First-principles data

Q: What does PBE give for trigonal InN3Sc2 (space group P-3m1) (biaxial ε∥ = +2%, (0001) plane)?
A: The computed Eg (direct) is 2.221 eV.

Q: What does r²SCAN give for tetragonal AlN4Sc2Y (space group I-4m2)?
A: The computed Eg (direct) is 0.830 eV.

Q: What does revPBE give for trigonal CdS2Zn (space group P3m1)?
A: The computed Eg (direct) is 1.447 eV.

Task: estimate the PBE result for monoclinic HfO4Zr (space group P2_1).
Answer: computed Eg (direct) 3.890 eV

Q: What does RPBE give for rhombohedral GaInMgO4 (space group R3m)?
A: The computed Eg (direct) is 1.915 eV.

Q: What does revPBE give for tetragonal O6Pb2SnTi (space group P4mm) (+2% (001) biaxial strain, out-of-plane dimension fixed)?
A: The computed Eg (direct) is 2.068 eV.

Task: estimate the HSE03 result for spinel O4Sc2Zn.
Answer: computed Eg (direct) 4.670 eV

Task: estimate the HSE06 result for rhombohedral GaInO3 (space group R3c).
Answer: computed Eg (direct) 3.136 eV
When GaInO3 (β-Ga2O3 type, C2/m) is measured, the band gap is 3.3 eV (approximate).

Q: What does HSE06@PBE give for trigonal MgO6Zn5 (space group P3m1) (biaxial ε∥ = +2%, (0001) plane)?
A: The computed Eg (direct) is 2.792 eV.

Q: What does LDA give for tetragonal KMgSb (space group P4/nmm) (-4.5% (110) biaxial strain, out-of-plane dimension fixed)?
A: The computed Eg (direct) is 1.229 eV.

Q: What does PBE0 give for trigonal AlBNP (space group P3m1)?
A: The computed Eg (direct) is 2.925 eV.

Task: estimate the r2SCANh result for SmSI-type ClHfN.
Answer: computed Eg (direct) 3.629 eV
Experimentally, it has a smallest direct gap of 4.0 eV (powder, optical spectroscopy).